MoSnS2Te2 [P-3m1]
functional: r²SCAN+rVV10
remark: doubtful: the cell's symmetry or starting geometry may have kept it from a lower structure
energy of formation: -0.24 eV per atom

InGaAl3Sb5 [No. 8], under biaxial strain of +0.8% in the (001) plane
functional: r²SCAN
hole mass (harmonic mean over directions): 0.150 m_e
energy relative to the unstrained cell: 1.053 meV/atom
mean in-plane stress, positive in tension: 0.693 GPa

Ti9Al3C2N [P-3m1], -2.4% biaxial strain in the (10-10) plane
functional: rMS-RPBEl
density of states within about 0.4 eV of the Fermi level: 0.708 states/eV per atom

Zn3AsCl3 [No. 6]
functional: GGA-PBEsol
remark: without LO-TO splitting
top optical phonon: 301 cm⁻¹

Lu4FeMg3 [P4/mmm]
functional: r²SCAN+rVV10
volume: 23.2 Å³ per atom

AlNi [C2/m], +1.5% biaxial strain in the (001) plane
functional: GGA-PBEsol
volume: 12.9 Å³ per atom
experimental value: unstrained AlNi (Pm-3m): volume = 11.96 Å³/atom (diffraction)

Ti4Mo3 [No. 12], under biaxial strain of +3% in the (100) plane
functional: GGA-PBEsol
volume: 16.0 Å³ per atom

Sb6TeSe3 [No. 6], under biaxial strain of +3.6% in the (100) plane
functional: SCAN
density of states within about 0.2 eV of the Fermi level: 0.378 states/eV per atom

Ti3Fe2Ag [No. 123]
functional: EAM (force field)
shear modulus (Hill average): 37.25 GPa
Young's modulus (Hill average): 101.5 GPa
elastic constant C11: 177.2 GPa
elastic constant C12: 85.32 GPa
elastic constant C13: 115.5 GPa
elastic constant C33: 125.4 GPa

ZrCo2In [Fm-3m]
functional: GGA-PBEsol
density of states within about 0.2 eV of the Fermi level: 0.452 states/eV per atom
mean Fermi velocity: 3.328 10⁵ m/s
spin polarisation near the Fermi level: 67.03 %
shear modulus (Hill average): 78.65 GPa
Young's modulus (Hill average): 204.0 GPa
elastic constant C11: 252.8 GPa

CrFe5Pt [No. 160]
functional: r²SCAN
remark: doubtful; without LO-TO splitting
top optical phonon: 286 cm⁻¹

In2SeS [No. 187], under biaxial strain of -1% in the (0001) plane
functional: r²SCAN+D4
volume: 27.9 Å³ per atom